half-Heusler zirconium nickel tin by Boltzmann equation in r2SCAN+rVV10 -> wave-like tunneling fraction of the lattice thermal conductivity at 300 K from the Boltzmann transport equation with r2SCAN 0.68 %, lattice thermal conductivity anisotropy ratio κ_max/κ_min at 300 K (BTE, r2SCAN) 1.00, κ_lat along the lowest-conductivity axis (T = 300 K, BTE, r²SCAN) 18.44 W/m-K, r2SCAN+vdW average phonon linewidth-to-frequency ratio at 300 K 0.5 %, κl,avg (300 K, phonon BTE, r2SCAN) 18.44 W/m-K [lab value: thermal conductivity 11.4 W/(m K) (295 K, quoted from Shen et al.)]
silver copper aluminum telluride AgCuAl2Te4 (space group I-4, tetragonal) by DFT-r2SCAN -> V/N 29.0 Å3/atom
Cl6Li2Te (space group P-31m, trigonal) by r2SCAN+rVV10 -> V/N 23.0 Å3/atom
barium uranium nitride Ba4UN4 (space group C2, monoclinic), (211)-oriented surface by DFT-r2SCAN -> surface formation energy 0.27 J m-2
Na-Cd compound Na7Cd2 (space group P-3m1, trigonal), (0001)-oriented surface by r2SCAN+rVV10 (remark: perhaps lowered by a distortion) -> surface formation energy 0.32 J m-2
NaSc2S3 (space group P-3m1), (10-11) surface by DFT-r2SCAN -> WF 2.96 eV
lithium tin selenide Li2SnSe3 (space group C2/m, monoclinic) by DFT-HSE06 -> calculated energy gap 1.41 eV
AlGeHSr (space group P3m1, trigonal) by Meep, on r2SCAN with the gap of HSE06 -> WGP ER (λ = 193 nm) 11.9 dB, optical transmission through the wire-grid polarizer (WGP) at 193 nm 28 %
Bi4Sb3Te (space group Pm) by r2SCAN+rVV10 -> total magnetic moment per atom 0.00 μ_B/atom
calcium ruthenium oxide CaRu2O6 (space group P-31m, trigonal) by DFT-r2SCAN -> maximum magnetic moment on an individual atom 1.43 μB, magnetic polarization J 0.00 T, E(lowest non-FM order) − E(FM) -159 meV per magnetic atom
scandium aluminum nitride Sc2AlN (space group C2/c, monoclinic), (010)-oriented surface by DFT-r2SCAN (remark: perhaps lowered by a distortion) -> surface formation energy 1.32 J m-2
Ti3Mo13 (space group Amm2) by r2SCAN+rVV10, for the best-conducting or the mean polarisation (remark: above a zero of ε1 at 2.96 eV that is too damped to count) -> first plasmon energy Ep (best-conducting or mean polarisation) 11.16 eV
scandium vanadium oxide ScV2O6 (space group P1, triclinic) by r2SCAN+U -> V/N 10.7 Å3/atom
YGaN2 (space group Pmc21) by DFT-r2SCAN -> total magnetic moment per atom 0.00 μ_B/atom
AsCuTe (space group Pnma, orthorhombic) by DFT-r2SCAN -> total magnetic moment per atom 0.00 μ_B/atom
strontium praseodymium cobalt oxide SrPrCoO4 (space group I4mm, tetragonal) by r2SCAN+U -> formation energy per atom -2.68 eV/atom
neodymium zirconium hydride NdZrH4 (space group P4/mmm, tetragonal) by DFT-r2SCAN -> formation energy per atom -0.66 eV/atom
calcium hafnium oxide Ca2HfO4 (space group Pbam, orthorhombic) by DFT-r2SCAN -> ε∞ (r2SCAN) 3.74
YAs5O14 (space group Pnma) by DFT-r2SCAN -> formation energy per atom -1.57 eV/atom
Ag2BeSiTe4 (space group I-4) by Boltzmann equation in r2SCAN+rVV10 -> wave-like tunneling fraction of the lattice thermal conductivity at 300 K from the Boltzmann transport equation with r2SCAN 6.00 %, lattice thermal conductivity anisotropy ratio κ_max/κ_min at 300 K (BTE, r2SCAN) 1.19, κ_lat along the lowest-conductivity axis (T = 300 K, BTE, r²SCAN) 1.31 W/m-K, mean relative phonon linewidth at 300 K (BTE, r2SCAN) 2.70 %, average lattice thermal conductivity at 300 K (r2SCAN+rVV10) 1.48 W/m-K
δ-NbNi3, (001)-oriented surface, non-spin-polarized by DFT-r2SCAN -> WF 4.84 eV
CN3Ti4 (space group I4/mmm, tetragonal) by DFT-r2SCAN -> density 5.29 g cm⁻³, decomposition energy ΔEd (compound minus competing phases) -3 meV atom⁻¹, cohesive energy Ec 6.82 eV/atom, density of states at the Fermi level 0.31 per eV per atom
zabuyelite (lithium carbonate) by DFT-HSE06 -> total magnetic moment per atom 0.00 μ_B/atom
cesium ozonide (space group P21/c, monoclinic) by DFT-r2SCAN -> formation energy per atom -0.67 eV/atom